Simulation summary

| Compound | Symmetry | Case | Functional | Remark | Volume per atom [Å3/atom] | measured |
|---|---|---|---|---|---|---|
| magnesia (MgO) | P42/mnm | - | PBEsol | - | 13 | MgO (Fm-3m): volume 9.34 Å³/atom (300 K, diffraction) |
| InGa3O6 | Cm | +2.4% uniaxial strain along [001] | PET-OMat-S (machine-learned potential) | - | 12 | - |
| Li2TaNbO6 | R-3 | - | PBEsol | - | 11 | - |
| β-cristobalite silicon dioxide | I-42d | (001) plane strained biaxially by -0.5% | non-SCC DFTB (tight binding) | - | 14 | unstrained SiO2 (P3221): volume 12.56 Å³/atom (298 K, diffraction) |
| TiSi3O8 | P3 | P = 1.5 GPa | rigid-ion Morse (force field) | - | 18 | - |
| columbite titania | - | - | PBE | - | 10 | TiO2 (P42/mnm): volume 10.41 Å³/atom (diffraction) |
| Y2CuO4 | I4/mmm | - | MACE-MPA-0 (machine-learned potential) | - | 13 | - |
| MgZnO2 | Cm | -3% uniaxial strain along [100] | PET-MAD-S 1.6 (machine-learned potential) | - | 12 | - |
| Co2InSb | P21 | P = 4 GPa | PET-OMat-S (machine-learned potential) | - | 15 | - |
| MoVS4 | P-6m2 | at 1.5 GPa | LDA | doubtful | 16 | - |
| Ag2NiSn | Fm-3m | - | PBE | - | 17 | - |
| SnSi2CGe2 | Imm2 | (010) plane strained biaxially by +2.4% | PBE | - | 20 | - |
| LiCuSb | P63mc | - | PBEsol | - | 17 | - |
| layered Li2MnO3 | C2/m | - | MACE-MPA-0 (machine-learned potential) | not the ground state | 9 | volume 8.24 Å³/atom (diffraction) |
| A15 V3Ge | Pm-3n | (001) plane strained biaxially by -1.5% | r2SCAN | - | 13 | unstrained V3Ge (Pm-3n): volume 13.69 Å³/atom (diffraction) |
| ZrO2 | Pca21 | - | r2SCAN | - | 11 | volume 11.28 Å³/atom (diffraction) |